First-principles data

F6Li2Zr in Fddd, #70 | r2SCAN | volume: 12.6 Å³/atom; vs measured: F6Li2Zr (P-31m): volume = 11.12 Å³/atom (diffraction)
PtBe in P213 | PBE | volume: 12.0 Å³/atom